Simulation summary

crystal & space group & system & experimental value & method & remark & result \\
\hline
In4Se3S & P3m1 & neutral In-on-S antisite, 32-atom cell & - & LDA & doubtful & total magnetic moment per cell 0.000 μ_B; maximum local spin moment 0.000 μ_B \\
C1b MnPtSn & - & - & ordered moment 3.52 μB (cubic half-Heusler, for Mn, 2 K, powder neutron diffraction) & PW91 & - & density of electronic states g(E) within roughly 0.4 eV on either side of the Fermi level 0.557 states/eV per atom; spin polarization ratio near the Fermi energy -15.25 %; maximum local spin moment 4.108 μ_B \\
Ge$_3$Si & No. 160 & (11$\bar{2}$0) facet, 9.9 Å film, hydrogen-capped & - & r²SCAN & - & CBM depth below vacuum 3.31 eV \\
Li$_4$CaMgSi$_2$ & No. 160 & (11$\bar{2}$0) facet, 11.2 Å film & - & GGA-PBEsol & - & CBM depth below vacuum 3.43 eV \\
YScAlN$_3$ & No. 10 & - & - & LDA & doubtful: the gap is so narrow that the bands may be inverted & direction-averaged hole mass m$_h$ (harmonic mean) 0.429 m_0 \\
GeSiN$_2$O & No. 9 & Br substituting for O (BrO), 1 in 6 & - & PBE+D3 & doubtful: it includes the strain energy of another functional's geometry & substitution energy 4.83 eV \\
C14 ZrOs$_2$ & - & (10$\bar{1}$0) facet, 9.0 Å film & - & GGA-PBEsol & - & vacuum work function 4.07 eV \\
TiNb$_2$MoN$_4$ & No. 187 & (11$\bar{2}$0) facet, 4.4 Å film & - & GGA-PBEsol & doubtful: it includes the strain energy of another functional's geometry & specific surface energy 2.82 J/m2 \\
GaAlS$_3$ & No. 12 & neutral S vacancy (VS) (next to 3 Al and 1 Ga), 30-atom cell & - & GGA-PBE & - & mean radial shift ⟨Δr⟩ of the defect's first neighbours (negative if inward) -0.004 Å; largest displacement of a host atom 0.897 Å \\
AlBiO$_3$ & No. 148 & (11$\bar{2}$0) facet, 10.1 Å film & - & HSE03 & - & E$_{vac}$ − E$_{VBM}$ 6.58 eV \\
antifluorite lithium sulphide & - & (110) facet, 8.1 Å film & - & r²SCAN & - & CBM depth below vacuum 1.44 eV \\
boron nitride & No. 216 & (110) facet, 19.1 Å film & BN (cubic, F-43m): electron affinity -0.3 eV & GGA-PBEsol & - & CBM depth below vacuum 4.29 eV \\
GaAl$_3$N$_3$P & No. 156 & neutral N vacancy (VN) (next to 1 Al and 3 Ga), 32-atom cell & - & GGA-PBE & - & mean radial shift ⟨Δr⟩ of the defect's first neighbours (negative if inward) -0.170 Å; largest displacement of a host atom 0.453 Å \\
SnSSe & - & neutral S antisite on the Sn site (SSn) (next to 2 S and 4 Se) in a sheet, 36-atom cell & - & GGA-PBE & - & CBM depth below vacuum 5.32 eV \\
zinc metastannate & No. 12 & - & - & GGA-PBEsol & - & volume per atom 12.2 A^3/atom \\
CoNi$_2$Al$_3$ & No. 164 & (10$\bar{1}$0) facet, 3.5 Å film & - & PET-MAD-S 1.6 (machine-learned potential) & - & specific surface energy 2.37 J/m2 \\
SnGe$_2$SeTe$_2$ & No. 8 & - & - & r²SCAN & - & lattice constant a 7.859 Å; cell parameter along the b axis 4.205 Å; unit-cell parameter c 10.31 Å \\
TaNbN$_2$ & No. 187 & - & - & PET-OMAD-S (machine-learned potential) & - & bulk modulus 305 GPa \\
Co$_2$Cu & No. 10 & (001) facet, 18.5 Å film & - & PET-OMat-S (machine-learned potential) & - & specific surface energy 1.67 J/m2 \\
2H-aluminium phosphide & - & (10$\bar{1}$0) facet, 13.4 Å film & - & PBE+D3(BJ) & - & CBM depth below vacuum 3.95 eV \\
Sc$_2$Ge$_2$S$_5$ & - & two-dimensional crystal & - & rev-vdW-DF2 & - & E$_{vac}$ − E$_{VBM}$ 6.45 eV \\
GeSi$_3$C$_3$Sn & No. 156 & - & - & GGA-PBE & - & volume per atom 14.3 A^3/atom \\
HfWO4 & Pc & - & - & GGA-PBEsol & - & density of electronic states g(E) within roughly 0.4 eV on either side of the Fermi level 0.363 states/eV per atom \\
CdZnS$_2$ & - & film, in (11$\bar{2}$0) orientation,, about 8 Å thick (on the ordered crystal's own axes), with Se for the outermost S & - & HSE06@PBE & - & calculated VBM–CBM gap 3.13 eV \\